Simulation summary

With HSE12s, we obtain for Ga₅PBi₂Sb₂ (R3m, No. 160) a volume of 28.3 Å³/atom.
Calculations on AgGaTe₂ (R-3m, No. 166) with HSE06 yield a volume of 24.7 Å³/atom. When AgGaTe2 (I-42d) is measured, the volume is 29.51 Å³/atom (diffraction).
With PBEsol+D3(BJ), we obtain for Rb₂Na₂STe (P4mm, No. 99) a volume of 29.7 Å³/atom.
With PET-OMat-S (machine-learned potential), we obtain for Ba₂SrMgZn₂Se₆ (C2/m, No. 12) a volume of 28.7 Å³/atom.
Calculations on CaAs₂ (P2₁/m, No. 11) with SevenNet-0 (machine-learned potential) (remark: doubtful: it relaxed to a cell whose proportions differ from the given one's by over 8%) yield a volume of 23.6 Å³/atom.
Calculations on Ba₂HfS₄ (I4/mmm, No. 139) ((001) plane strained biaxially by -0.75%) with SevenNet-0+D3(BJ) (machine-learned potential) yield a volume of 27.0 Å³/atom.
Calculations on Hf₄C₂SbP (P-6m2, No. 187) with PBEsol yield a volume of 15.8 Å³/atom.
Calculations on Y₃ZnCu₂ (P4/mmm, No. 123) with HSE12 yield a volume of 22.0 Å³/atom.
With r2SCAN, we obtain for Ta₃AlC₂ (P6₃/mmc, No. 194) (+0.5% uniaxial deformation along [0001]) a volume of 13.2 Å³/atom. When unstrained Ta3AlC2 (P63/mmc) is measured, the volume is 13.32 Å³/atom (293 K, diffraction).
With PET-OMat-S (machine-learned potential), we obtain for TiNiAs (P63/mmc) a volume of 13.9 Å³/atom.
Calculations on MgLaPt₂Al₂ (P-3m1, No. 164) with HSE06 yield a volume of 19.7 Å³/atom.
Calculations on Ba₂SrCaCd (P4/mmm, No. 123) with r2SCAN+SOC yield a volume of 55.6 Å³/atom.
With LDA, we obtain for PdCuSn₂ (Fm-3m, No. 225) a volume of 17.7 Å³/atom.
Calculations on CaGe₄O₉ (C2, No. 5) ((010) plane strained biaxially by +1%) with PBEsol yield a volume of 12.2 Å³/atom.
Calculations on Pt2CoAl3 (P4/mmm) (+0.75% uniaxial strain along [110]) with PBEsol yield a volume of 13.3 Å³/atom.
Calculations on Ce₃GaN (Pm-3m, No. 221) with AM05 yield a volume of 21.6 Å³/atom.